tetragonal As1 K1 Mg1 [No. 129], (100) in-plane biaxial strain of +3%, no out-of-plane cell relaxation by HSE06@PBE => calculated band gap 1.47 eV
cubic Fe1 S8 Ta4 [No. 216] by PET-OMat-S (machine-learned potential) => lowest optical phonon at the zone centre (negative if imaginary) 68.64 cm⁻¹
tetragonal Hf1 O8 Zr3 [No. 115], biaxially strained by +0.75% in the (001) plane by HSE06@PBE => calculated band gap 6.00 eV
Si4GeSn3 [Cm], +1.2% biaxial strain in the (001) plane by PBE => lattice constant a 8.519 Å, lattice constant b 8.447 Å, lattice constant c 5.912 Å, density 4.224 g/cm³, mean distance to the nearest neighbour 2.518 Å, shortest distance from Ge to its first shell of neighbours 2.497 Å
trigonal Mg1 O2 Zn1 [No. 156] by PBE+D2 => calculated smallest direct gap 1.830 eV; vs measured: Mg1 O2 Zn1 (alloy, P63mc): band gap 4.5 eV (film)
orthorhombic As1 Mn1 S1 [No. 62] by PBE (remark: not the ground state) => density 4.279 g/cm³, mean distance to the nearest neighbour 2.396 Å, lattice constant a 9.683 Å, lattice constant b 3.759 Å, lattice constant c 6.905 Å, mean distance from the Mn site to its 4 nearest neighbours 2.398 Å
hcp Li [P63/mmc], -1% uniaxial strain along [11-20] by MEAM (force field) => volume 21.2 Å³/atom; vs measured: unstrained Li (P63/mmc): volume 21.34 Å³/atom (78 K, diffraction)
Mg2LaNbO6 [C2/m] by MACE-MPA-0 (machine-learned potential) => bulk modulus 119 GPa
trigonal Al4 S1 Se3 [No. 156] by SevenNet-l3i5+D3(BJ) (machine-learned potential) => lowest optical phonon at the zone centre (negative if imaginary) 18.02 cm⁻¹
rhombohedral As1 Ba1 Co2 O8 P1 [No. 146], biaxially strained by -1% in the (0001) plane by PBE => largest spin moment on one atom 2.583 μB, energy relative to the unstrained cell 1.429 meV/atom, mean in-plane stress, positive in tension -1.685 GPa
trigonal Ga2 N1 P1 [No. 156] by PBEsol (remark: without LO-TO splitting) => top optical phonon 562 cm-1
hexagonal Mo1 S4 Ta1 [No. 187], biaxially strained by +2.4% in the (0001) plane by PBE+D3(BJ) => strain normal to the (0001) plane -0.524 %
cubic Ag1 Mo6 Pt1 [No. 200] by revPBE => energy of formation 0.14 eV/atom
rhombohedral Al7 As3 P4 [No. 160] by GFN1-xTB (tight binding) => lowest optical phonon at the zone centre (negative if imaginary) 38.79 cm⁻¹
monoclinic Cl4 Cs2 Hg1 [No. 4] by LDA (remark: doubtful: it includes the strain energy of another functional's geometry) => energy of formation -1.61 eV/atom
In1 P1, (001) in-plane biaxial strain of +2%, no out-of-plane cell relaxation by PET-OMat-S+D3(BJ) (machine-learned potential) => lowest optical phonon at the zone centre (negative if imaginary) 280.3 cm⁻¹